Computed values

Compound  Symmetry  Theory  Formation energy [eV/atom]  expt.
Mg₆AsP₃  Ia3̄, no. 206  r2SCAN+rVV10  -0.80  -
Mg5TeSe4  R3m  HSE06+D3  -1.38  -
Cu2NiSn  F-43m  HSE06  -0.10  Cu2NiSn (alloy, Fm-3m): formation enthalpy = -56.39 kJ/mol (298 K, tin solution drop calorimetry)
HfPo₂  P6₃mc, no. 186  r2SCAN+D4  -0.65  -
In₂Ta₄N₅  P6̄m2, no. 187  r2SCAN+rVV10  -1.00  -
La₂AsN  P2₁/m, no. 11  r2SCAN  -1.62  -
CsTa₈Te₁₂  P1̄, no. 2  r2SCAN+rVV10  -0.47  -
SnSiSe₄  I4̄, no. 82  r2SCAN+rVV10  -0.45  -